Computed values

## BaZnH(BO3) (P-6)
HSE06 results
theoretical E_g^dir: 5.08 eV
density ρ: 4.69 g/cm³
decomposition energy (negative if stable): 57 meV per atom

## HgZn2Se3 (Cmc2_1)
HSE06 results
theoretical E_g^dir: 1.45 eV
theoretical E_gap with SO coupling: 1.33 eV

## Cs2HfWB2O9 (Pna2_1)
HSE06 results
theoretical E_g^dir: 5.66 eV

## neodymium gallium garnet (Nd3Ga5O12)
HSE06 results
remark: 4f levels left out
theoretical E_g^dir: 4.95 eV

## MgZnP2S6 (P-31c)
HSE06+D3 results
theoretical E_g^dir: 3.78 eV
density ρ: 2.97 g/cm³
decomposition energy (negative if stable): 0 meV per atom

## Ba3BiC3H3TeIF6 (P3)
HSE06 results
theoretical E_g^dir: 1.46 eV

## LiBeP (P6_3mc)
HSE06 results
theoretical E_g^dir: 2.57 eV

## TmCuO2 (R-3m)
HSE06 results
remark: 4f levels left out
theoretical E_g^dir: 4.06 eV
theoretical E_gap with SO coupling: 3.94 eV

## Hg5CdS6 (C2)
HSE06 results
theoretical E_g^dir: 2.52 eV
density ρ: 6.94 g/cm³
decomposition energy (negative if stable): 21 meV per atom

## LaMgBiO (P4/nmm)
HSE06 results
theoretical E_g^dir: 1.24 eV
density ρ: 6.84 g/cm³
decomposition energy (negative if stable): 145 meV per atom

## Ca3SiO4I2 (P-1)
HSE06 results
theoretical E_g^dir: 4.77 eV
theoretical E_gap with SO coupling: 4.62 eV

## SrCdInSbO6 (R3)
HSE06 results
theoretical E_g^dir: 3.29 eV
density ρ: 6.45 g/cm³

## Sn5O6 (P2_1/c)
HSE06+D3 results
theoretical E_g^dir: 2.02 eV
density ρ: 6.29 g/cm³
decomposition energy (negative if stable): 53 meV per atom

## Rb3Sc(BO3)2 (Fd-3m)
r2SCAN results
theoretical E_g^dir: 1.76 eV

## γ-Si3N4 (Fd-3m)
HSE06 results
theoretical E_g^dir: 4.81 eV
experiment: band gap 5.05 eV

## ScAl3O6 (Cm)
HSE06 results
theoretical E_g^dir: 6.37 eV

## Ca5Zn4V6O24 (I4_122)
r2SCAN+U results
theoretical E_g^dir: 3.31 eV

## Tl2HfF6 (P-3m1)
r2SCAN+rVV10 results
theoretical E_g^dir: 5.46 eV

## Al4Si3O12 (Pnma)
HSE06 results
theoretical E_g^dir: 6.42 eV

## GaN (Pm-3n)
HSE06 results
theoretical E_g^dir: 2.80 eV
density ρ: 4.99 g/cm³
decomposition energy (negative if stable): 147 meV per atom
experiment: GaN (wurtzite, P63mc): band gap 3.4 eV (at Γ); GaN (zincblende, wurtzite): density 6.1 g/cm³ (300 K)

## VS3 (P1)
HSE06 results
theoretical E_g^dir: 1.12 eV

## ZrGeO4 (I4_1/amd)
HSE06 results
theoretical E_g^dir: 6.31 eV

## KAl3SnP4 (P3m1)
HSE06 results
theoretical E_g^dir: 2.04 eV

## BeB2CN4 (I-42m)
HSE06 results
theoretical E_g^dir: 5.58 eV